Calculations on the (130) surface of LaMoB4 (space group Cmmm) with r²SCAN+rVV10 yield a WF of 3.83 eV.
Calculations on triclinic GdIn7Se20 (space group P1) with r²SCAN+rVV10 (remark: the magnetic order is undecided) yield a maximum local magnetic moment of 6.99 μB, a spontaneous magnetization of 0.10 T and an E(lowest non-FM order) − E(FM) of 0.0 meV per magnetic atom.
With r²SCAN, we obtain for cubic Y3ScGa4O12 (space group Ia-3) a mean atomic volume of 11.9 Å³/atom.
Calculations on an orthorhombic ZnBeS2(320) slab (space group Pna21) with r²SCAN yield a surface formation energy of 0.55 J/m².
Calculations on triclinic GdAl7Nb8O32 (space group P1) with a learned potential, on a structure that the potential relaxed and DFT didn't yield a mean atomic volume of the structure optimised with a machine-learned potential and not with DFT of 12.06 Å³/atom, a MLFF formation energy E_form of the MLFF-optimised structure without DFT re-optimisation of -3.111 eV per atom and a MLIP energy above competing phases (MLIP-relaxed structure, no DFT relaxation) of 58 meV per atom.
Calculations on triclinic KMg2RhSb3O11(OH) (space group P-1) with a learned potential, on slabs that it relaxed and DFT didn't yield an area-weighted surface energy of the Wulff shape (MLIP-relaxed slabs, no DFT relaxation) of 1.12 J/m², a percentage area of the dominant form in the equilibrium habit, from slabs optimised with a machine-learned interatomic potential and not DFT of 29 %, a flatness of the Wulff construction from slabs optimized with a machine-learned interatomic potential and not with DFT of 1.01, a Wulff shape elongation (MLIP-relaxed slabs, no DFT relaxation) of 1.74 and a Wulff shape sphericity (MLIP-relaxed slabs, no DFT relaxation) of 0.88.
Calculations on tetragonal ordered In0.5Al0.5S (space group I4/mcm) with HSE06 yield a net magnetization of 0.00 μB per atom.
Calculations on a monoclinic Fe8Ga(10-1) slab (space group C2/m) with r²SCAN yield a WF of 3.91 eV.
With r²SCAN, we obtain for orthorhombic ScCoSi (space group Pnma) a crystal density of 5.03 g/cc, a decomposition energy (negative if stable) of -58 meV per atom, a cohesive energy Ec of 5.25 eV per atom and a density of states at the Fermi level of 0.32 per eV per atom.
Calculations on the (111) surface of HfTiSi4 (space group Amm2) with r²SCAN yield a surface formation energy of 1.68 J/m².
Calculations on cubic Mn4Ir7Si6 (space group Im-3m) with r²SCAN yield a net magnetization of 0.00 μB per atom.
With r²SCAN+rVV10, we obtain for tetragonal CdAl2SiAs4 (space group P-42m) an E_f of -0.34 eV per atom.
With r²SCAN, we obtain for CeB2C2 (space group P4/mbm) a mean atomic volume of 11.0 Å³/atom. In experiments on it, the volume is 11.19 Å³/atom (diffraction).
With r²SCAN, we obtain for triclinic U4Hf5P10 (space group P-1) a mean atomic volume of 20.7 Å³/atom.
With HSE06, we obtain for tetragonal CdInGaS4 (space group I-4) a calculated band gap of 2.94 eV. When CdInGaS4 (phase not stated) is measured, the band gap is 2.58 eV (single crystal, 20 K, indirect, optical absorption edge).
Calculations on MgSi2O5 (space group P2/c) with r²SCAN yield a calculated Eg (direct) of 5.76 eV.